Computed values

eulytine-type bismuth germanate
functional: BEEF-vdW
volume: 16.4 Å³ per atom
measured: volume 15.22 Å³/atom (diffraction)

B2 ZrRu (Pm-3m)
functional: MACE-MPA-0 (a learned potential that was trained on PBE), at its own relaxed structure and not DFT's
volume: 17.6 Å³ per atom
measured: volume 17.16 Å³/atom (diffraction)

cesium bismuth bromide (Cs3Bi2Br9) (P-3m1, #164)
functional: HSE06+D3
volume: 37.3 Å³ per atom
measured: volume 38.79 Å³/atom (diffraction)

α-ferric oxide
functional: r²SCAN
volume: 10.0 Å³ per atom
measured: volume 10.09 Å³/atom (diffraction)

Ba3Bi2TeO9 (P-3c1, #165)
functional: optB88-vdW
volume: 16.7 Å³ per atom
measured: volume 16.41 Å³/atom (diffraction)

C14 YOs2
functional: vdW-DF2
volume: 19.4 Å³ per atom

Hf5Sn3 (P6_3/mcm, #193)
functional: r²SCAN
volume: 21.8 Å³ per atom
measured: volume 22.19 Å³/atom (diffraction)

LiGdF4 (I41/a)
functional: HSE
volume: 12.5 Å³ per atom